Calculated properties

According to PBEsol, TaNb3P4 (C2) has a shear modulus (Hill average) of 119.3 GPa, a Young's modulus (Hill average) of 300.3 GPa, a Poisson's ratio (Hill average) of 0.259, a longitudinal speed of sound in a polycrystal of 6.851 km/s, a transverse speed of sound in a polycrystal of 3.909 km/s and an elastic Debye temperature of 518.5 K. At the PBE level, NbO8Ti3 (#12) (+2.4% biaxial strain in the (001) plane) shows a volume of 11.3 Å³ per atom. According to PET-OMat-S (machine-learned potential), PtP2 (C2/c) has a volume of 17.1 Å³ per atom. Measurements on PtP2 (Pa-3) find a volume of 15.40 Å³/atom (diffraction). According to PBE, GaAlBAs3 (P3m1) (-0.8% biaxial strain in the (0001) plane) has an energy relative to the unstrained cell of 1.337 meV/atom and a mean in-plane stress, positive in tension of -1.333 GPa. According to PBE, orthorhombic tridymite (SiO2) (C2221) (+2.4% uniaxial strain along [100]) has a lattice constant a of 5.169 Å, a lattice constant b of 8.886 Å, a lattice constant c of 8.528 Å, a density of 2.037 g/cm³, a mean distance to the nearest neighbour of 1.620 Å and a shortest distance from Si to its first shell of neighbours of 1.615 Å. Experimentally, SiO2 (C2221) has a = 5.034, b = 8.755, c = 8.212 Å (diffraction, on the paper's own axes). Experimentally, unstrained SiO2 (α-tridymite, C2221) has a density of 2.26 g/cm³. According to PET-MAD-S 1.6 (machine-learned potential), Ag2AlPd (#216) has a formation energy of -0.25 eV per atom. At the PET-MAD-S 1.6 (machine-learned potential) level, MoGeSi (I4mm) shows a formation energy of -0.26 eV per atom. At the PBEsol level, W shows a bulk modulus of 324 GPa. Experimentally, it has a bulk modulus of 323.2 GPa (bcc). At the Stillinger-Weber (force field) level, a two-dimensional structure of MoSe4W (+3% biaxial strain in its plane) shows an energy relative to the unstrained cell of 24.08 meV/atom and a mean in-plane stress, positive in tension of 3.842 N/m. According to CHGNet 0.3.0 (machine-learned potential), LaTi2BiO6 (R32) has a lowest optical phonon at the zone centre (negative if imaginary) of -60.65 cm⁻¹. According to PBE, BaHf2O6Pb (#123) (-1% biaxial strain in the (001) plane) has a theoretical band gap of 3.58 eV. According to PBE, beta-GaAlO3 (C2/m) (+2.4% biaxial strain in the (010) plane) (remark: without LO-TO splitting) has a highest zone-center phonon frequency of 735 cm⁻¹. At the PBE level, Cs2LaTa2O8 (P4/mmm) (-0.8% uniaxial strain along [100]) shows a volume of 18.1 Å³ per atom. According to vdW-DF-C09, NbSSe (#186) (at 1 GPa) has a density of states within about 0.2 eV of the Fermi level of 0.962 states/eV per atom. At the MACE-MPA-0 (machine-learned potential) level, Zr2CN (P4/mmm) (-3% uniaxial strain along [001]) shows a lowest optical phonon at the zone centre (negative if imaginary) of 183.0 cm⁻¹. According to PW91, beta-N4Sn3 (#176) (remark: doubtful: it includes the strain energy of another functional's geometry) has a formation energy of 0.34 eV per atom. According to HSE06@PBE, β-quartz-type BeF2 has a theoretical band gap of 10.36 eV. At the PBE+D3(BJ) level, MoSe2Te2W (#156) (at 0.5 GPa) shows a lattice constant a of 3.380 Å, a lattice constant c of 13.13 Å, a density of 8.859 g/cm³, a mean distance to the nearest neighbour of 2.598 Å, a shortest distance from Mo to its first shell of neighbours of 2.536 Å and a longest distance from Mo to its first shell of neighbours of 2.709 Å. According to SevenNet-l3i5 (machine-learned potential), AlAsBSb (#160) has an elastic constant C44 of 27.44 GPa. At the PBE+D3 level, Ga3In5S3Se5 (#6) (+1% biaxial strain in the (001) plane) (remark: doubtful: the gap is so narrow that the bands may be inverted) shows a mean electron effective mass of 0.07 electron masses. At the r2SCAN level, BSi2Ti6 (#189) shows a density of states at the Fermi level of 0.524 states/eV per atom. According to PBEsol, C4GeSi3 (#156) (-0.75% uniaxial strain along [0001]) has a hole mass (harmonic mean over directions) of 0.645 m_e, an energy relative to the unstrained cell of 1.003 meV/atom and a uniaxial stress, positive in tension of -3.826 GPa. According to r2SCAN, O4SiSn (#113) has an elastic constant C13 of 167.8 GPa, an elastic constant C33 of 594.5 GPa, an elastic constant C44 of 138.2 GPa, a Poisson's ratio (Hill average) of 0.258, a longitudinal speed of sound in a polycrystal of 8.579 km/s and a transverse speed of sound in a polycrystal of 4.900 km/s. At the r2SCAN+D3(BJ) level, HgBr2 (P42/nmc) (-3% biaxial strain in the (001) plane) shows a lattice constant a of 4.064 Å, a lattice constant c of 11.85 Å, a density of 6.113 g/cm³, a mean distance to the nearest neighbour of 2.647 Å, a shortest distance from Hg to its first shell of neighbours of 2.647 Å and a longest distance from Hg to its first shell of neighbours of 2.647 Å. When unstrained HgBr2 (rhombic, Cmc21) is measured, the density is 6.05 g/cm³.